Simulation summary

Task: estimate the MS1 result for Hf₂WSb [P4/mmm].
Answer: V/N 19.4 Å³ per atom

Q: What does PET-OMat-S (machine-learned potential) give for Ga₂Al₂AsSb₃ [P3m1]?
A: The V/N is 28.7 Å³ per atom.

Q: What does vdW-DF-C09 give for NaCuHgSnSe4 [I-4]?
A: The V/N is 27.5 Å³ per atom.

In the lab, RuAl (Pm-3m) shows a volume of 13.39 Å³/atom (diffraction).
Q: What does DFT-HSE06 give for B2 ruthenium aluminide [Pm3̄m]?
A: The V/N is 13.1 Å³ per atom.

Measurements on unstrained TiO2 (P21/c) find a volume of 8.68 Å³/atom (diffraction).
Task: estimate the DFT-r2SCAN result for baddeleyite-type titania (under biaxial strain of -1.5% in the (001) plane).
Answer: V/N 9.5 Å³ per atom

Experimentally, unstrained ZrRh3 (Pm-3m) has a volume of 15.06 Å³/atom (diffraction).
Q: What does HSE03 give for L12 ZrRh₃ [Pm3̄m] (under biaxial strain of +3.6% in the (111) plane)?
A: The V/N is 15.8 Å³ per atom.

Q: What does SevenNet-0 (machine-learned potential) give for TbSBr [P4/nmm]?
A: The V/N is 23.4 Å³ per atom.

Task: estimate the DFT-PBEsol result for BaCaBi₂O₄I₂ [Amm2] (under biaxial strain of +1% in the (001) plane).
Answer: V/N 23.0 Å³ per atom

Task: estimate the DFT-PBEsol result for ScCu₄Cd [F4̄3m] (under biaxial strain of +1.2% in the (110) plane).
Answer: V/N 14.2 Å³ per atom

Task: estimate the CHGNet 0.3.0 (machine-learned potential) result for cobalt monosilicide [Pnma].
Answer: V/N 11.5 Å³ per atom

Q: What does DFT-r2SCAN give for Ta₂MnVPt₄ [Cmmm]?
A: The V/N is 15.2 Å³ per atom.

Task: estimate the vdW-DF3-opt2 result for Ni₂SnSb [P6̄m2] (under biaxial strain of +1.2% in the (0001) plane).
Answer: V/N 17.2 Å³ per atom

Task: estimate the PET-OMAD-S+D3(BJ) (machine-learned potential) result for N [C2/c] (-1% uniaxial strain along [001]) (remark: doubtful: it relaxed to a cell whose proportions differ from the given one's by over 8%).
Answer: V/N 23.0 Å³ per atom

Q: What does DFT-PBEsol give for La₂ZnO₂ [I4/mmm]?
A: The V/N is 21.2 Å³ per atom.

As measured, MgLa2TiO6 (P21/c) has a volume of 12.10 Å³/atom (diffraction).
Q: What does DFT-PBEsol give for MgLa₂TiO₆ [R3̄]?
A: The V/N is 12.0 Å³ per atom.

Task: estimate the DFT-PBEsol result for AgCdCl₃ [C2/m].
Answer: V/N 24.0 Å³ per atom